Simulation summary

Crystal	Space group	System	Functional	Remark	Result	expt.
InGa2Al2As5(010) slab	#8	6.2 Å thick film	PBE+D3(BJ)	-	E_vac − E_VBM 5.13 eV	-
LaIrSi3	#107	-	BLYP	doubtful: it includes the strain energy of another functional's geometry	enthalpy of formation -0.63 eV per atom	-
Mg3ZnO4	#47	-	DFT-PBEsol	-	compression modulus 164 GPa	-
hcp Co	P63/mmc	Fe substituting for Co, 1 in 36	DFT-PBE	doubtful: it includes the strain energy of another functional's geometry	substitution energy E_sub 0.14 eV	-
FeNiSe2	P-3m1	(11-20) surface, 5.4 Å film	DFT-PBEsol	doubtful	surface energy γ 0.70 J/m^2	-
trigonal Se	P3121	under +3% of biaxial strain in the (0001) plane	DFT (LDA)	-	computed largest energy gap near the Fermi level 0.713 eV; computed highest occupied to lowest unoccupied eigenvalue gap 0.713 eV	unstrained Se (grey (trigonal), P3121): band gap = 1.8 eV
In3PAs2	#20	-	SevenNet-0 (machine-learned potential)	-	Voigt–Reuss–Hill shear modulus 19.69 GPa; Young's modulus E in the Hill approximation 51.77 GPa; νH 0.314; empirically estimated Vickers hardness 2.974 GPa; polycrystalline P-wave velocity 3.765 km/s; speed of sound (shear waves, polycrystal) 1.960 km/s	-
Si5C7	#1	-	DFT (LDA)	-	hole effective mass (harmonic mean over directions) 0.362 m_e; ΔH_mix from the P43212 end members Si and C 136 meV per atom	-
PdAg3	-	(100) film, about 10 Å thick, with Mg for the outermost Pd	DFT-r2SCAN	-	N(E) within ~0.2 eV of EF 0.350 states/eV per atom	-
InTiAs2(11-20) slab	#156	8.4 Å thick film	PET-OMat-S (machine-learned potential)	-	surface energy γ 0.17 J/m^2	-
YB2C2	#127	-	DFT-PBEsol	-	N(E) within ~0.4 eV of EF 0.171 states/eV per atom; Voigt–Reuss–Hill shear modulus 132.8 GPa; Young's modulus E in the Hill approximation 321.8 GPa; C11 537.5 GPa; C12 213.9 GPa; C13 41.91 GPa	shear modulus = 87 GPa (polycrystal), Young's modulus = 207 GPa (polycrystal)
Zr3C2N	P-31m	-	DFT-r2SCAN	-	N(E) within ~0.4 eV of EF 0.291 states/eV per atom	-